Simulation summary

niobium iron antimonide half-Heusler | BLYP | single-crystal elastic constant C33: 269 GPa | single-crystal elastic constant C44: 54.8 GPa | single-crystal elastic constant C66: 54.8 GPa
orthorhombic yttrium(III) fluoride | HSE06 | volume per atom: 12.2 Å³ per atom [measured: volume = 11.96 Å³/atom (diffraction)]